Computed values

SrMgZn2 in R3m
functional: r2SCAN meta-GGA
density of states within about 0.2 eV of the Fermi level: 0.510 states/eV per atom
mean Fermi velocity: 6.251 10⁵ m/s
Drude plasma energy (mean over directions): 5.184 eV
Drude plasma energy (in the basal plane): 5.762 eV
resistivity times mean free path, ρλ (mean over directions): 14.31 10⁻¹⁶ Ω m²
resistivity times mean free path, ρλ (in the basal plane): 12.03 10⁻¹⁶ Ω m²

Au2Si in Cmc21
functional: r2SCAN meta-GGA
volume: 18.4 Å³ per atom

Ga2PN in No. 156
functional: HSE06 hybrid DFT
calculated band gap: 0.00 eV

BaAuSi3 in I4mm
functional: optB88-vdW
volume: 21.4 Å³ per atom

Cs2Ca2SbBi in No. 99
functional: r2SCAN meta-GGA
static dielectric constant: 10.4

CdHg5S2Te4 in No. 156
functional: DFT (PBEsol)
shear modulus (Hill average): 13.73 GPa
Young's modulus (Hill average): 37.39 GPa
elastic constant C11: 67.28 GPa
elastic constant C12: 34.62 GPa
elastic constant C13: 31.15 GPa
elastic constant C33: 75.70 GPa

Si3P4 in P63/m
functional: r2SCAN meta-GGA
density: 2.297 g/cm³
mean distance to the nearest neighbour: 2.231 Å
lattice constant a: 9.768 Å
lattice constant c: 3.643 Å
mean distance from the P site to its 3 nearest neighbours: 2.233 Å

α-molybdenum diboride
functional: OFR2
volume: 8.7 Å³ per atom
observed: volume 8.27 Å³/atom (diffraction)

MgSc2SeSTe2 in P1, on the lattice of MgIn2SeSTe2
functional: DFT (PBEsol)
lowest optical phonon at the zone centre (negative if imaginary): 43.50 cm⁻¹
mean electronic relative permittivity: 6.441
long-wavelength refractive index (mean over directions): 2.538

ZrIn2Ga in No. 123
functional: DFT-LDA
density of states within about 0.2 eV of the Fermi level: 0.403 states/eV per atom
mean Fermi velocity: 6.471 10⁵ m/s

SrCa2Au in No. 99
functional: r2SCAN+SOC
volume: 34.9 Å³ per atom

CsLi2AsBr6 in R-3
functional: optB88-vdW
elastic constant C33: 27.64 GPa
elastic constant C44: 5.84 GPa
Poisson's ratio (Hill average): 0.300
longitudinal speed of sound in a polycrystal: 2.840 km/s
transverse speed of sound in a polycrystal: 1.518 km/s
elastic Debye temperature: 158.0 K

Au3Ag2In in No. 187, +1.5% shear, axes [11-20] and [0001]
functional: DFT (PBEsol)
lowest optical phonon at the zone centre (negative if imaginary): 31.61 cm⁻¹

ReWSe3Te in No. 156
functional: r2SCAN+D3(BJ)
volume: 21.3 Å³ per atom

Fe4AlGa3Ge4 in No. 107
functional: SCAN
density of states within about 0.4 eV of the Fermi level: 0.512 states/eV per atom

Cu2HgGeS2Te2 in C2
functional: r2SCAN meta-GGA
formation energy: -0.25 eV per atom